Simulation summary

Mn2Fe2Se5 [P-4] | r²SCAN | net moment: 0.00 μB/atom
HfTaOs6B [P4/mmm] | r²SCAN | energy of formation: -0.25 eV/atom
KNO3 [R3m] | r2SCANh | energy of formation: -1.04 eV/atom; vs lab value: KNO3 (Pnma): formation enthalpy = -494.5 kJ/mol, or -1.025 eV/atom (298.15 K, National Bureau of Standards evaluation of thermochemical measurements)
LaHg2 [P6/mmm], spin polarisation off | r²SCAN | energy of formation: -0.58 eV/atom
defect pyrochlore AgSbO3 | HSE06 | calculated least direct gap: 2.12 eV; vs lab value: band gap = 2.3 eV (powder, spectroscopic ellipsometry)
KLi2H3S3 [Cm] | HSE06 | calculated band gap: 4.49 eV
Lu2CoRuO6 [P21/m] | r2SCAN+U | largest atomic moment: 2.51 μB | magnetisation: 0.00 T | lead of parallel spins over the best other order: -35 meV per magnetic atom
Mg2BeP2 [P-4m2] | LAK | energy of formation: -0.37 eV/atom
PtSe [P42/mmc] | r2SCAN+rVV10 | volume: 21.4 Å³/atom
chalcopyrite CuAlTe2 | HSE06 | volume: 27.7 Å³/atom
TlFeO2 [P1] | r²SCAN | largest atomic moment: 3.49 μB | magnetisation: 0.00 T | lead of parallel spins over the best other order: -341 meV per magnetic atom
La2Pt [R-3m] | r²SCAN | shear modulus: 10 GPa | Young's modulus: 27 GPa
LiAlSi2O6 [I-42d] | r2SCAN+D4 | volume: 12.0 Å³/atom; vs lab value: LiAlSi2O6 (C2/c): volume = 9.74 Å³/atom (diffraction)
GdNi3IrB [C222] | r²SCAN | density: 11.28 g/cm³ | energy above competing phases: -12 meV/atom | cohesive energy: 5.73 eV/atom | states at Fermi level: 0.60 per eV per atom
Co2FeAl [Fm-3m] | r²SCAN | density: 7.36 g/cm³ | energy above competing phases: -9 meV/atom | cohesive energy: 4.82 eV/atom | states at Fermi level: 0.23 per eV per atom
NbS2 [P63/mmc], spin polarisation off | PBE | energy of formation: -1.06 eV/atom; vs lab value: NbS2 (phase not stated): formation enthalpy = -356 kJ/mol, or -1.23 eV/atom (298.15 K)